C6H6O7 (P212121): theory against experiment

Volume. Calculations give 9.171 Å³/atom with r2SCAN+D3(BJ), 9.314 Å³/atom with rVV10, 9.244 Å³/atom with PET-MAD-S 1.6+D3(BJ) (machine-learned potential) and 9.05 Å³/atom with r2SCAN+rVV10. In the lab it is 9.64 Å³/atom (292 K, diffraction).